DFT results

NiGePoO in #129 was studied in r2SCAN+rVV10, where its mean atomic volume equals 19 Å³/atom.

ScNi2Al3 in #191 was studied in r²SCAN, where its mean atomic volume equals 15 Å³/atom.

Within r²SCAN, NaLuSiO4 in Pnma is found to have a mean atomic volume of 13 Å³/atom.

Within r²SCAN, CsRbAl2As2O7 in #44 is found to have a mean atomic volume of 18 Å³/atom.

KMgScTe3 in #11 was studied in r2SCAN+rVV10, where its mean atomic volume equals 33 Å³/atom.

Within r2SCAN+rVV10, KSrHgSb in F-43m is found to have a mean atomic volume of 32 Å³/atom.

Within r²SCAN, Ni3Pd4 in #12 is found to have a mean atomic volume of 13 Å³/atom.

CsNa2GaF6 in #146 was studied in r²SCAN, where its mean atomic volume equals 16 Å³/atom.

Within r²SCAN, ScRh4Al3 in P4/mmm is found to have a mean atomic volume of 14 Å³/atom.

Within r²SCAN, Y4Ni3Pt in #6 is found to have a mean atomic volume of 21 Å³/atom.

C18H18O5 in C2 was studied in r2SCAN+rVV10, where its mean atomic volume equals 9 Å³/atom. Measurements on it find a volume of 9.27 Å³/atom (298 K, diffraction).

Y8RhPt5 in #82 was studied in r²SCAN, where its mean atomic volume equals 23 Å³/atom.

Within r²SCAN, NpPt3 in P63/mmc is found to have a mean atomic volume of 18 Å³/atom.

Within r²SCAN, Eu2OCl3 in #12 is found to have a mean atomic volume of 25 Å³/atom.

Within r²SCAN, La3Ge4Si2 in #12 is found to have a mean atomic volume of 23 Å³/atom.

HfPdCu in P4/nmm was studied in r²SCAN, where its mean atomic volume equals 16 Å³/atom.

PbAsO2F in #63 was studied in r²SCAN, where its mean atomic volume equals 15 Å³/atom.

C19H15BiO4S in P-1 was studied in r2SCAN+rVV10, where its mean atomic volume equals 11 Å³/atom.

CeIr2B2C in #139 was studied in r²SCAN, where its mean atomic volume equals 13 Å³/atom. Experimentally, it has a volume of 12.79 Å³/atom (diffraction).

Within r²SCAN, Ca2CoRh2Ir2B4 in #69 is found to have a mean atomic volume of 13 Å³/atom.

Within r²SCAN, NaBaBiZrO6 in #216 is found to have a mean atomic volume of 14 Å³/atom.

Within r²SCAN, LaScPt2Al in I-4m2 is found to have a mean atomic volume of 21 Å³/atom.

Within r2SCAN+rVV10, Ba6BiAs2Br3 in #12 is found to have a mean atomic volume of 40 Å³/atom.

RaHg2F8 in #97 was studied in r²SCAN, where its mean atomic volume equals 19 Å³/atom.

AgTaO3 in R-3 was studied in r²SCAN, where its mean atomic volume equals 14 Å³/atom. Experiment gives AgTaO3 (R3c) a volume of 12.10 Å³/atom (diffraction).

Ba3Zn4Ga2 in #12 was studied in r²SCAN, where its mean atomic volume equals 29 Å³/atom.

Within r²SCAN, RaB12H12 in P31c is found to have a mean atomic volume of 12 Å³/atom.

LaS2Br2 in C2/m was studied in r2SCAN+rVV10, where its mean atomic volume equals 35 Å³/atom.

Within r2SCAN+U, TlFeMo2O8 in #164 is found to have a mean atomic volume of 17 Å³/atom.

Mn3NbO8 in #9 was studied in r2SCAN+U, where its mean atomic volume equals 11 Å³/atom.

Within r2SCAN+U, Li2CoAlO4 in C2/m is found to have a mean atomic volume of 8 Å³/atom.

Cs2HgSn3Se8 in #19 was studied in r2SCAN+rVV10, where its mean atomic volume equals 33 Å³/atom. Measurements on it find a volume of 33.20 Å³/atom (293 K, diffraction).